First-principles data

- ordered CaSn₀.₅Si₀.₅P₂ in I4̄, tetragonal, on the lattice of Cd2SnSiP4: SCAN0 computed smallest direct gap 3.335 eV
- tungstia (WO₃) in P4̄2₁m, tetragonal: M06-SX computed smallest direct gap 2.964 eV [lab value: WO3 (P21/c): smallest direct gap = 3.5 eV (direct optical gap, photoelectrochemical)]
- PbFBr in Cmcm, orthorhombic: HSE06 computed smallest direct gap 3.810 eV
- Ba₂SrZr₂TiO₉ in P3̄m1, trigonal, on the lattice of Ba2SrZr2PbO9: SCAN computed smallest direct gap 3.053 eV
- C₈H₈ClNO₆ in P1̄, triclinic, at 6 GPa: SCAN+rVV10 computed smallest direct gap 2.961 eV
- CTe2 in Pa-3: HSEsol computed smallest direct gap 1.871 eV
- 2H-strontium nickelate, +2.4% biaxial strain in the (11-20) plane: HSE06 computed smallest direct gap 3.214 eV, strain-induced change in total energy 10.26 meV per atom, mean biaxial stress (tension positive) 5.545 GPa
- YLuN₂ in P3̄m1, trigonal: MS2 computed smallest direct gap 0.764 eV
- niobium iron antimonide (NbFeSb) in P6₃mc, hexagonal, on the lattice of HfFeSb: HSE06 computed smallest direct gap 0.369 eV
- La₄Y₃AlO₁₂ in P1̄, triclinic: GW (G0W0 from HSE06) computed smallest direct gap 6.793 eV
- Pb₄GeSTe₄ in I4mm, tetragonal: r2SCAN computed smallest direct gap 0.843 eV
- NaBaCoH₆ in F4̄3m, cubic, +1.12% shear strain between [110] and [001]: HSE06 computed smallest direct gap 4.428 eV, strain-induced change in total energy 0.058 meV per atom, τ_shear 0.142 GPa
- C₂N₂S in Pbca, orthorhombic: evGW0@r2SCAN computed smallest direct gap 7.305 eV
- LuAuOS in Cmme, orthorhombic: HSE06 computed smallest direct gap 0.779 eV
- Pb₂Bi₂S₃Po₂ in P3̄m1, trigonal: rVV10 computed smallest direct gap 0.235 eV
- Sb2Se2Te in R-3m, -2% uniaxial strain along [11-20]: TASK computed smallest direct gap 0.927 eV
- BaRhO₆I in P312, trigonal, at 10 GPa: r2SCAN+rVV10 computed smallest direct gap 2.465 eV
- MgZn₂S₃ in P3̄m1, trigonal: HSE06 computed smallest direct gap 1.546 eV
- ilmenite-type zinc metasilicate in R3̄, rhombohedral: HSE06 computed smallest direct gap 6.108 eV
- Ge₂Se₅ in C2/m, monoclinic: evGW0@r2SCAN computed smallest direct gap 1.643 eV
- Au3Cu3P2S8 in P1: B1WC computed smallest direct gap 2.691 eV
- ordered In₀.₂₅Ga₀.₃₇₅Al₀.₃₇₅P in P3m1, trigonal: r2SCAN computed smallest direct gap 1.446 eV
- KMg₄As₃ in R3̄m, rhombohedral: PBEsol computed smallest direct gap 0.739 eV
- In3Ga5Se5S3 in P3m1, at 2 GPa: HSE06+D3 computed smallest direct gap 1.666 eV
- MgSc2Se2S2 in C2: DD-r2SCANH computed smallest direct gap 3.817 eV
- SnGe2 in C2221: HSE06 computed smallest direct gap 0.608 eV
- zinc-blende CdTe in F-43m: B3LYP computed smallest direct gap 1.766 eV [lab value: band gap = 1.47 eV (zinc blende, 298 K)]
- Li₉BiSb₂ in Immm, orthorhombic, -0.75% biaxial strain in the (001) plane: DD-r2SCANH computed smallest direct gap 1.568 eV
- Ag₂MgSiS₄ in Pmn2₁, orthorhombic: PBE0 computed smallest direct gap 3.539 eV
- InSbSe₃ in P3m1, trigonal: r2SCAN+SOC computed smallest direct gap 0.694 eV [lab value: InSbSe3 (Pnma): band gap = 0.92 eV (optical measurement)]
- C₈H₈O₂Te₂ in P1̄, triclinic: r2SCAN+D3(BJ)-ATM+SOC computed smallest direct gap 0.578 eV
- RbPbBi in P63mc, +3% biaxial strain in the (11-20) plane: HSE06 computed smallest direct gap 0.518 eV, strain-induced change in total energy 7.230 meV per atom, mean biaxial stress (tension positive) 0.899 GPa